According to DFT-PBEsol, AlB2-type zirconium diboride (-2.4% equibiaxial strain in (11-20), other strain components zero) has a density of states within about 0.2 eV of the Fermi level of 0.098 states/eV per atom, a Drude plasma energy (mean over directions) of 4.551 eV, a resistivity times mean free path, ρλ (mean over directions) of 22.56 10⁻¹⁶ Ω m², an energy relative to the unstrained cell of 24.88 meV/atom and a mean in-plane stress, positive in tension of -17.48 GPa.
According to DFT-r2SCAN, GaBPSb [P3m1] has a volume of 19 Å³ per atom.
At the DFT-PBEsol level, ordered In0.75Ga0.25P [P-43m] shows a volume of 24 Å³ per atom.
According to DFT-r2SCAN, AlRhRuTa [P4mm] has a formation energy of -0.7 eV per atom.
As measured, unstrained TiC (Fm-3m) has a volume of 10.13 Å³/atom (diffraction). At the GFN1-xTB (tight binding) level, rock-salt titanium monocarbide (+2.4% (001) biaxial strain) shows a volume of 10 Å³ per atom.
At the DFT-PBE level, MgPt [P-6m2] shows a volume of 16 Å³ per atom.
According to DFT-PBEsol, Ni2HfSi2 [Fmmm] has a volume of 13 Å³ per atom.
In the lab, ZnS (P63mc) shows a volume of 19.81 Å³/atom (diffraction). At the DFT-PBEsol level, wurtzite zinc sulphide [P6_3mc] shows a volume of 19 Å³ per atom.
According to DFT-PBE, Ti2CN [P4/mmm] has a density of states within about 0.2 eV of the Fermi level of 0.320 states/eV per atom and a mean Fermi velocity of 5.927 10⁵ m/s.
According to revTPSS, Zn2CdSb2 [P-3m1] has a density of states within about 0.2 eV of the Fermi level of 0.246 states/eV per atom.
Experiment gives AuZr3 (Pm-3n) a volume of 20.64 Å³/atom (diffraction). At the DFT-PBEsol level, A15 AuZr3 shows a volume of 20 Å³ per atom.
According to DFT-PBEsol, RuMoNb2 [P4/mmm] has an elastic constant C13 of 149.7 GPa, an elastic constant C33 of 430.9 GPa, an elastic constant C44 of 79.97 GPa, a Drude plasma energy (mean over directions) of 4.393 eV, a Drude plasma energy (in the basal plane) of 4.483 eV and a Drude plasma energy (along c) of 4.209 eV.